MnNiSe2S2 in Cm
functional: HSE
remark: doubtful
calculated E_gap: 0.0 eV

VGa₂PO₈ in P-4
functional: GGA-PBEsol
calculated E_gap: 3.5 eV

(001)-oriented Ge₂Si surface in C2, H-terminated 12.1 Å slab
functional: HSE
calculated E_gap: 1.9 eV

Fe2Sn13 in P-1, (100) surface, 13.6 Å film
functional: GGA-PBEsol
calculated E_gap: 0.0 eV

Ga₃Fe₇ in C2/m
functional: OFR2
calculated E_gap: 0.0 eV

(100)-oriented MoNb₆ surface in C2/m, thickness t = 15.3 Å
functional: HSE
calculated E_gap: 0.0 eV

(110)-oriented SnRu surface in Pm-3m, thickness t = 4.5 Å
functional: HSE
calculated E_gap: 0.0 eV

In5NP3Sb in Cm
functional: r2SCAN-L
calculated E_gap: 0.0 eV

monoclinic ZrO₂
functional: HISS
calculated E_gap: 6.1 eV
measured: band gap 5.3 eV

(110)-oriented MoTa₃ surface in Imma, thickness t = 7.9 Å
functional: HSE
calculated E_gap: 0.0 eV

TiNb3C3 in R3m, (11-20) surface, 6.2 Å film
functional: HSEsol
calculated E_gap: 0.0 eV

Zn₄Cd₂Mg₂Te₅Se₃ in Pm
functional: GW (G0W0 from r2SCAN)
calculated E_gap: 1.9 eV